Simulation summary

Within the RPA on the volume (on r²SCAN's orbitals), δ-aluminium hydroxide is found to have a volume by the RPA of 6.85 Å³ per atom. When Al(OH)3 (P21/c) is measured, the volume is 7.39 Å³/atom (diffraction).